HfPtPb, slab cut parallel to the (110) plane, t ≈ 11 Å, outermost Pb atoms replaced with Ge by HSE06 => theoretical electronic band gap 0.00 eV
(101)-oriented Rh3Si surface in #140, film thickness 10.8 Å by r²SCAN+SOC => D(E) averaged from about 0.2 eV below to about 0.2 eV above EF 0.895 states/eV per atom
LiBaBiI3Cl3 in P1 by r²SCAN => bulk modulus B0 21 GPa
CaLaRu2Sn2 in P4mm by SCAN => D(E) averaged from about 0.4 eV below to about 0.4 eV above EF 0.525 states/eV per atom
orthorhombic zinc silicon nitride in #33, Ni-on-Zn substitution, substituted fraction x = 1/8 by HSE06 => substitutional energy 0.59 eV
Ag13In3 in Amm2 by r²SCAN+rVV10 (remark: doubtful) => D(E) averaged from about 0.4 eV below to about 0.4 eV above EF 0.249 states/eV per atom
majindeite (Mg2Mo3O8), Ag-on-Mg substitution (6-fold site), substituted fraction x = 1/4 by AM05 (remark: doubtful: a label or description may not fit the structure that was computed) => theoretical largest gap near EF 0.598 eV, theoretical energy separation between the highest filled and lowest empty states 0.000 eV
ZrSeTe in P21/m, sheet, 2 layers by r²SCAN+D3(BJ) => average nearest-neighbor distance ⟨dNN⟩ 2.752 Å, thickness between the outermost atoms 10.22 Å, mean interlayer d-spacing 6.617 Å
Zr2Pd4ZnAl in #164 by r²SCAN => cell parameter a 4.283 Å, c-axis lattice parameter 8.565 Å
(110)-oriented scandium orthoniobate surface in #12, film thickness 11.1 Å by HSE06 => ionization potential (IP) 7.99 eV
RuAsSe in #14, Br-on-Se substitution, substituted fraction x = 1/12 by PBEsol => net μ_spin per cell 0.937 Bohr magnetons, largest single-site spin moment (m_max) 0.263 Bohr magnetons
Eu2H3Br in #164 by PBEsol => magnetization M 2.33 μB/atom
Zr6PtPd in #200 by HISS => D(E) averaged from about 0.4 eV below to about 0.4 eV above EF 0.783 states/eV per atom
Pd4Au5, slab cut parallel to the (001) plane, parent-cubic {100} orientation, thickness of about 12 Å, with replacement of the outermost gold by zinc by HSE12 => theoretical electronic band gap 0.00 eV
CuAgZnBr4 in P222 by LDA (remark: doubtful: it includes the strain energy of another functional's geometry) => energy relative to the composition-weighted average of Cu2ZnBr4 and Ag2ZnBr4 in their P-42m forms 4.326 meV atom⁻¹
ScGeO in #129 by PBEsol => volume per atom 15.3 Å3/atom
EuGa4 in #139 by SevenNet-0 (machine-learned potential) => volume per atom 21.0 Å3/atom [measured: volume 20.94 Å³/atom (diffraction)]
Sn3Si5C6Ge2 in #1, Al-on-Si substitution (site 5 of 5), substituted fraction x = 1/10 by PET-MAD-S 1.6 (machine-learned potential) => substitutional energy -0.55 eV
(100)-oriented PtAu3 surface in #139, film thickness 10.3 Å by BEEF-vdW (remark: doubtful) => D(E) averaged from about 0.2 eV below to about 0.2 eV above EF 0.322 states/eV per atom
Ru2NiCu in #10 by r²SCAN => cell parameter a 4.487 Å, lattice parameter b 2.602 Å, c-axis lattice parameter 4.534 Å
MoNi2Zn, slab cut parallel to the (110) plane, t ≈ 7 Å, outermost Mo atoms replaced with W by LDA => D(E) averaged from about 0.2 eV below to about 0.2 eV above EF 0.683 states/eV per atom
PdZrMoSe6 in #8 by LDA => D(E) averaged from about 0.4 eV below to about 0.4 eV above EF 0.310 states/eV per atom
Sr2HfTiO6 in I4/m by SevenNet-0 (machine-learned potential) => E_f -3.30 eV per atom
IrAgPtNiAl4 in Amm2 by SCAN+rVV10 (remark: doubtful: it includes the strain energy of another functional's geometry) => energy relative to the composition-weighted average of IrPt2NiAl4 and IrAg2NiAl4 in their I4mm forms 10.90 meV atom⁻¹
CuCr4AlSe8 in #216, I-on-Se substitution (next to 3 Cr and 1 Cu), x_I = 12.5% by mBJ => net μ_spin per cell 11.09 Bohr magnetons, largest single-site spin moment (m_max) 2.860 Bohr magnetons
Co3NiPt4Se16 in #1 by r²SCAN+rVV10 => average distance from Ni to its 6 nearest neighbors 2.407 Å
HfPd9Sn2 in #123 by LDA => D(E) averaged from about 0.4 eV below to about 0.4 eV above EF 0.268 states/eV per atom
(100)-oriented HfNb2VC4 surface in #139, film thickness 11.1 Å by r²SCAN+SOC (remark: doubtful: it includes the strain energy of another functional's geometry) => surface formation energy 1.54 J/m2
tetragonal barium tungsten oxide by r²SCAN+rVV10 => theoretical largest gap near EF 5.316 eV, theoretical energy separation between the highest filled and lowest empty states 5.316 eV
CdSnBiSb in #24 by r²SCAN => energy relative to the composition-weighted average of CdSnBi2 and CdSnSb2 in their I-42d forms -0.115 meV atom⁻¹
V4CrIr5 in P4/mmm, (101) surface, 10.7 Å film by HSE06 (remark: doubtful: it includes the strain energy of another functional's geometry) => surface formation energy 2.81 J/m2
Sn4Hg2Se2STe3 in Pm by HSE06 => optical transition energy (median) 2.825 eV, energy relative to the composition-weighted average of Sn4Hg2S3Te3 and Sn4Hg2Se3Te3 in their Pm forms -1.997 meV atom⁻¹